Simulation summary

Calculations on InGaY₂N₄ (indium gallium yttrium nitride) (R3m, rhombohedral) (uniaxially strained by +3.6% along [112̄0]) with DFT (PBEsol) yield a strain-induced change in total energy of 6.805 meV/atom and a tension-positive uniaxial stress of 3.665 GPa.
With PBEsol+DMFT, we obtain for CaZn₃V₂O₈ (calcium zinc vanadium oxide) (R3̄m, rhombohedral) a calculated Eg of 0.40 eV.
With PBEsol+SOC, we obtain for ZrIrCoAl (F-43m) (+2.4% biaxial strain in the (001) plane) an average DOS within approximately ±0.2 eV of the Fermi level of 0.402 states/eV per atom, a maximum local spin moment of 0.965 Bohr magnetons and a largest orbital moment magnitude on any atom of 0.023 Bohr magnetons.
With HSE06 hybrid DFT, we obtain for Ba2SrWO6 (R-3) a calculated minimum vertical band gap of 4.467 eV.
With DFT-LDA, we obtain for Zr7Au (P4/mmm) (on the lattice of Nb7Au) an average DOS within approximately ±0.2 eV of the Fermi level of 0.907 states/eV per atom.
Calculations on Hf₂TaNbN₄ (hafnium tantalum niobium nitride) (P3m1, trigonal) with AM05 yield an average DOS within approximately ±0.2 eV of the Fermi level of 0.290 states/eV per atom.
With r2SCAN meta-GGA, we obtain for CsYBiH (cesium yttrium bismuth hydride) (P3m1, trigonal) a lowest Γ-point phonon frequency excluding acoustic modes (imaginary reported as negative) of 43.55 cm-1, a mean clamped-ion dielectric constant of 5.326, a long-wavelength refractive index n∞ averaged over polarisation directions of 2.308 and a double refraction (ne − no) of -0.391.
With HSE06 hybrid DFT, we obtain for intermetallic WMoIrRh (Pmmm, orthorhombic) a calculated Eg of 0.00 eV.
With r2SCAN+rVV10+SOC, we obtain for intermetallic Cu₃Cd (Pm3̄m, cubic) (fixed Au₃Cd cell) (remark: doubtful) an avg. Fermi velocity vF of 10.70 10⁵ m/s.
Calculations on Zr2AgAl (P4/mmm) (+1.5% uniaxial strain along [110]) with HSE06 hybrid DFT (remark: without LO-TO splitting) yield a highest Γ-point phonon frequency of 298 cm-1.
Calculations on intermetallic Li₃Sn (Fm3̄m, cubic) (at a pressure of 3 GPa) with BEEF-vdW yield a lowest Γ-point phonon frequency excluding acoustic modes (imaginary reported as negative) of 262.8 cm-1.
As measured, unstrained InVO4 (Cmcm) has a volume of 13.53 Å³/atom (diffraction). Calculations on wolframite-type indium vanadate (P2/c, monoclinic) ((100) biaxial strain, ε = -1.5%) with r2SCAN meta-GGA yield a mean atomic volume of 10.8 Å³ per atom.